Calculated properties

Calculations on Ca4Te3Se (Pm-3m) with MACE-MPA-0 (machine-learned potential) yield an atomic volume of 31.3 Å3/atom.
With CHGNet 0.3.0 (machine-learned potential), we obtain for half-Heusler TaFeSb an atomic volume of 17.9 Å3/atom.
With r2SCAN meta-GGA, we obtain for body-centered cubic Ag an atomic volume of 17.4 Å3/atom. As measured, Ag (Fm-3m) has a volume of 16.87 Å³/atom (diffraction).
Calculations on SnGeO4 (Cmmm) (+1% biaxial strain in the (001) plane) with rigid-ion Morse (force field) yield an atomic volume of 10.8 Å3/atom.
Calculations on Cs2SBrF6 (Fm-3m) with DFT (PBEsol) yield an atomic volume of 21.2 Å3/atom.
With SevenNet-l3i5 (machine-learned potential), we obtain for Fe2CoNi (P2/m, No. 10) an atomic volume of 11.3 Å3/atom.
Calculations on AgH2N (P42/ncm, No. 138) with optB88-vdW yield an atomic volume of 9.4 Å3/atom.
With DFT (PBEsol), we obtain for VPO5 (C2/m) an atomic volume of 11.8 Å3/atom. As measured, VPO5 (Pnma) has a volume of 11.87 Å³/atom (diffraction).
With r2SCAN meta-GGA, we obtain for Fe2SSe (P-6m2, No. 187) (external pressure of 4 GPa) an atomic volume of 12.9 Å3/atom.
With DFT (PBEsol), we obtain for Mo2CuNiAl8 (P4/mmm) an atomic volume of 17.2 Å3/atom.
With DFT (PBEsol), we obtain for ScB4N5 (R3m, No. 160) an atomic volume of 7.2 Å3/atom.
With MACE-MPA-0 (machine-learned potential), we obtain for Cd4Hg2STe5 (P3m1, No. 156) an atomic volume of 35.3 Å3/atom.